Calculated properties

Compound, Space group, Functional, Mean atomic volume [Å3/atom], experiment
Mn₂CrSbO₆, P2₁/c, r2SCAN+U, 11, "volume 10.63 Å³/atom (300 K, diffraction)"
chalcopyrite BeSnP₂, -, DFT (r2SCAN), 20, -
Ca2SnS4, Pnma, r2SCAN+rVV10, 26, -
Fe₃Al₂Sn₄, Cmcm, DFT (r2SCAN), 18, -
ZnAlPS, Pmm2, DFT (r2SCAN), 20, -
ordered InSb₀.₁₂₅P₀.₈₇₅, F4̄3m, r2SCAN+rVV10, 27, -
SrIr2, Fd-3m, DFT (r2SCAN), 19, -
VNi, P4/mmm, DFT (r2SCAN), 12, -
YZr2N3, I4/mmm, DFT (r2SCAN), 13, -
LaAuSn₂, P4/nmm, DFT (r2SCAN), 26, -
Ni₂Sb₃, R3̄c, DFT (r2SCAN), 20, -
CaAuSb, P6₃mc, DFT (r2SCAN), 25, CaAuSb (P63/mmc): volume 23.85 Å³/atom (diffraction)
Si3As4, I-42m, DFT (r2SCAN), 22, -
Li₂NiGe₂, P4/mbm, DFT (r2SCAN), 15, -
Cr6O11, P-1, r2SCAN+U+rVV10, 10, -
NbFeB, P6̄2m, DFT (r2SCAN), 11, volume 11.22 Å³/atom (diffraction)
Cs4SiS4, P42/nmc, DFT (r2SCAN), 36, -
ZrAsTe, Immm, DFT (r2SCAN), 24, -
Sm₃Co₂Ge₃, Cmcm, DFT (r2SCAN), 20, -
Ba₈V₇O₂₂, C2/m, r2SCAN+U, 15, Ba8V7O22 (R-3m): volume 14.90 Å³/atom (diffraction)
Co₂N, Pnnm, DFT (r2SCAN), 9, volume 9.52 Å³/atom (diffraction)
LuCo₂, Fd3̄m, DFT (LDA), 13, volume 15.06 Å³/atom (diffraction)
CdZnMnTe3, Imm2, r2SCAN+rVV10, 31, -
RhAsSe, Pbca, DFT (r2SCAN), 18, -